With r2SCAN, we obtain for HfTiCN (P4/mmm) a resistivity times mean free path, ρλ (mean over directions) of 10.32 10⁻¹⁶ Ω m², a resistivity times mean free path, ρλ (in the basal plane) of 10.57 10⁻¹⁶ Ω m², a resistivity times mean free path, ρλ (along c) of 9.857 10⁻¹⁶ Ω m², a Poisson's ratio (Hill average) of 0.199, a longitudinal speed of sound in a polycrystal of 7.523 km/s and a transverse speed of sound in a polycrystal of 4.613 km/s. In the lab, HfTiCN (alloy, Fm-3m) shows a Poisson's ratio of 0.21 (sound velocity).

Calculations on BeZnS2 (P-4m2) (-0.5% uniaxial strain along [100]) with PBE yield a volume of 17 Å³ per atom.

With PBEsol, we obtain for full-Heusler ScPd2Sn a density of 9.125 g/cm³, a mean distance to the nearest neighbour of 2.813 Å, a lattice constant a of 6.496 Å and a mean distance from the Sc site to its 8 nearest neighbours of 2.813 Å. Experiment gives it a = 6.502 Å (polycrystal, powder X-ray diffraction).

With r2SCAN, we obtain for AuCu3-type ScGa3 (-2.25% biaxial strain in the (111) plane) (remark: without LO-TO splitting) a highest zone-center phonon of 279 cm⁻¹.

Calculations on wurtzite BN (-2% biaxial strain in the (10-10) plane) with non-SCC DFTB (tight binding) yield a lowest optical phonon at the zone centre (negative if imaginary) of 474.0 cm⁻¹.

Calculations on Sc2GaN3 (P-3m1) with PBEsol yield a density of 5.289 g/cm³, a mean distance to the nearest neighbour of 2.183 Å, a lattice constant a of 3.124 Å, a lattice constant c of 7.492 Å and a mean distance from the Ga site to its 6 nearest neighbours of 2.156 Å.

Calculations on AgAl (P6_3/mmc) with EAM (force field) (remark: doubtful: it relaxed to a cell whose proportions differ from the given one's by over 8%) yield a volume of 17 Å³ per atom. Experiment gives AgAl (R-3m) a volume of 17.18 Å³/atom (diffraction).

With PET-OMat-S (machine-learned potential), we obtain for NiCuSn (P3m1) an elastic constant C11 of 86.48 GPa, an elastic constant C12 of 87.56 GPa, an elastic constant C13 of 94.28 GPa, an elastic constant C33 of 148.8 GPa and an elastic constant C44 of 15.70 GPa.